{"compound": "orthorhombic La3ReO8", "space_group": "Cmcm, No. 63", "system": "+0.5% uniaxial strain along [100]", "method": "PW91", "computed lowest direct band-gap energy E_dir [eV]": 1.881}
{"compound": "monoclinic ordered Hf0.75Zr0.25Se2", "space_group": "C2/m, No. 12", "method": "MS2", "computed lowest direct band-gap energy E_dir [eV]": 0.447}
{"compound": "alpha-cristobalite silica", "method": "GGA-PBEsol", "computed lowest direct band-gap energy E_dir [eV]": 5.551, "experiment": "SiO2 (P42/mnm): optical gap = 8.75 eV (single crystal, 290 K, optical absorption threshold)"}
{"compound": "rhombohedral ordered In1.5Ga0.5O3", "space_group": "R3, No. 146", "system": "+1% biaxial strain in the (0001) plane", "method": "PBE0@PBE", "computed lowest direct band-gap energy E_dir [eV]": 3.324}
{"compound": "Cu2O", "space_group": "Pn-3m", "system": "+2.4% biaxial strain in the (001) plane, other dimensions held", "method": "GW (G0W0@PBE)", "computed lowest direct band-gap energy E_dir [eV]": 1.251, "experiment": "unstrained Cu2O (cuprite, Pn-3m): band gap = 2.1 eV"}
{"compound": "monoclinic ordered Hf0.25Ti0.75O2", "space_group": "C2/m, No. 12", "method": "GLLB-SC", "computed lowest direct band-gap energy E_dir [eV]": 3.974}
{"compound": "tetragonal NaAgB2Se4", "space_group": "I422, No. 97", "method": "PBE+D3(BJ)", "computed lowest direct band-gap energy E_dir [eV]": 1.090}
{"compound": "trigonal GaAl2PAs2", "space_group": "P3m1, No. 156", "system": "at 2 GPa", "method": "HSE06@PBE", "computed lowest direct band-gap energy E_dir [eV]": 2.375}
{"compound": "cubic potassium hexabromoselenate (K2SeBr6)", "space_group": "Fm-3m, No. 225", "system": "at 2 GPa", "method": "HSE06@PBE", "remark": "doubtful: the step to a band edge, which was taken from another method's bands, may not hold here", "computed lowest direct band-gap energy E_dir [eV]": 2.754}
{"compound": "cubic perovskite cesium magnesium fluoride", "method": "GW (G0W0@LDA)", "computed lowest direct band-gap energy E_dir [eV]": 10.41}
{"compound": "monoclinic Bi4PO4Cl", "space_group": "C2/m, No. 12", "method": "HSE", "computed lowest direct band-gap energy E_dir [eV]": 1.031}
{"compound": "ZrSi5N8", "space_group": "I-4", "system": "+0.75% biaxial strain in the (001) plane", "method": "HSE06@PBE", "computed lowest direct band-gap energy E_dir [eV]": 4.870}
{"compound": "trigonal ordered MoSe1.5Te0.5", "space_group": "P3m1, No. 156", "system": "-1.5% biaxial strain in the (0001) plane", "method": "HSE06@PBE", "computed lowest direct band-gap energy E_dir [eV]": 1.705, "experiment": "MoSe1.5Te0.5 (alloy, P63/mmc): optical gap = 1.42 eV (1 layer, photoluminescence peak)"}
{"compound": "orthorhombic La2TiO5", "space_group": "Pnma, No. 62", "method": "r²SCAN0", "computed lowest direct band-gap energy E_dir [eV]": 6.234}
{"compound": "monoclinic SnMgGe2N4", "space_group": "Cm, No. 8", "system": "-2.4% biaxial strain in the (001) plane", "method": "GGA-PBEsol", "computed lowest direct band-gap energy E_dir [eV]": 1.128}
{"compound": "Tl9Sb2AsS9", "space_group": "P3m1", "system": "+1% biaxial strain in the (11-20) plane", "method": "HSE06@PBE", "computed lowest direct band-gap energy E_dir [eV]": 2.136}
{"compound": "vacancy-ordered double perovskite cesium tellurium chloride", "system": "-2% biaxial strain in the (001) plane", "method": "LDA", "computed lowest direct band-gap energy E_dir [eV]": 2.716}
{"compound": "monoclinic lithium metaborate (LiBO2)", "space_group": "P21/c, No. 14", "system": "-2.25% uniaxial strain along [001], other dimensions held", "method": "HSE06@PBE", "computed lowest direct band-gap energy E_dir [eV]": 7.581, "experiment": "unstrained LiBO2 (P21/c): optical gap = 7.56 eV (vacuum-UV transmission cutoff)"}
{"compound": "rhombohedral silver gallium oxide (AgGaO2)", "space_group": "R3m, No. 160", "method": "LDA", "computed lowest direct band-gap energy E_dir [eV]": 1.121, "experiment": "AgGaO2 (Pna21): band gap = 2.2 eV (powder)"}
{"compound": "Na2Be2AsSb", "space_group": "P-6m2", "method": "PBE0@PBE", "computed lowest direct band-gap energy E_dir [eV]": 2.270}
{"compound": "trigonal Ga5AlAs6", "space_group": "P3m1, No. 156", "system": "+1.2% biaxial strain in the (0001) plane", "method": "PW91", "computed lowest direct band-gap energy E_dir [eV]": 0.467}
{"compound": "laurionite (HPbOCl)", "method": "rev-vdW-DF2", "computed lowest direct band-gap energy E_dir [eV]": 3.388}
{"compound": "rhombohedral KLaO2", "space_group": "R-3m, No. 166", "method": "HSE06@PBE", "computed lowest direct band-gap energy E_dir [eV]": 5.345}
{"compound": "orthorhombic SnC2O6", "space_group": "C222, No. 21", "method": "PBEsol0", "computed lowest direct band-gap energy E_dir [eV]": 4.722}